hexagonal intermetallic Ag3In [P-6m2] by r²SCAN → compression modulus 84 GPa
Zr2Ag [I4/mmm] by EAM (force field) (remark: doubtful: it relaxed to a cell whose proportions differ from the given one's by over 8%) → volume per atom 21 Å3/atom; vs measured: volume = 21.08 Å³/atom (diffraction)